DFT results

According to MS2, ZnTe in F-43m (at 3 GPa) has a mean atomic volume of 26.4 Å³ per atom. When ZnTe (F-43m) at ambient pressure is measured, the volume is 28.08 Å³/atom (diffraction).

According to DFT (PBEsol), AlWRuC in P-6m2 has a mean atomic volume of 12.1 Å³ per atom.

According to DFT (PBEsol), MgO in Fm-3m has a mean atomic volume of 9.3 Å³ per atom. Experiment gives it a volume of 9.35 Å³/atom (300 K, diffraction).

At the DFT (PBEsol) level, Ga3PSb2 in Imm2 shows a mean atomic volume of 25.4 Å³ per atom.

According to DFT (PBEsol), NaInO2 (sodium indate) in R-3m (under biaxial strain of +3.6% in the (0001) plane) has a mean atomic volume of 13.0 Å³ per atom.

According to PET-OMAD-S (machine-learned potential), Al2PSb in P-4m2 (+0.75% uniaxial strain along [001]) has a mean atomic volume of 24.5 Å³ per atom.

At the DFT (PBEsol) level, rock-salt rubidium fluoride in Fm-3m (1 GPa) shows a mean atomic volume of 21.3 Å³ per atom. Experiment gives RbF (Fm-3m) at ambient pressure a volume of 22.43 Å³/atom (diffraction).

At the rSCAN level, zincite (zinc oxide) shows a mean atomic volume of 11.8 Å³ per atom. In experiments on ZnO (P63mc), the volume is 11.90 Å³/atom (293 K, diffraction).

At the PET-OMat-S (machine-learned potential) level, TiAl3-type VPt3 shows a mean atomic volume of 14.9 Å³ per atom. Experiment gives it a volume of 14.36 Å³/atom (diffraction).

At the DFT (PBE) level, the zirconium tantalum boride Zr2TaB6 in R-3m shows a mean atomic volume of 9.9 Å³ per atom.

At the rev-vdW-DF2 level, rock-salt ZrC in Fm-3m (+2.25% biaxial strain in the (001) plane) shows a mean atomic volume of 13.3 Å³ per atom. Experimentally, unstrained ZrC (Fm-3m) has a volume of 12.98 Å³/atom (298 K, diffraction).

At the SevenNet-l3i5 (machine-learned potential) level, Pt2Si (diplatinum silicide) in I4/mmm (remark: doubtful: this method may have relaxed the cell to another structure than the given one) shows a mean atomic volume of 15.8 Å³ per atom. In the lab, it shows a volume of 15.49 Å³/atom (diffraction).

According to DFT (PBEsol), BaAlSiH in P3m1 (-1.6% uniaxial strain along [0001]) has a mean atomic volume of 20.1 Å³ per atom.

According to DFT (PBEsol), the Mo-Ru compound MoRu5 in P-6m2 has a mean atomic volume of 13.7 Å³ per atom.

At the PET-OMat-S (machine-learned potential) level, Ti2CN in P-6m2 shows a mean atomic volume of 11.7 Å³ per atom.

According to DFT (PBEsol), MoSiC2 in P-4m2 has a mean atomic volume of 11.6 Å³ per atom.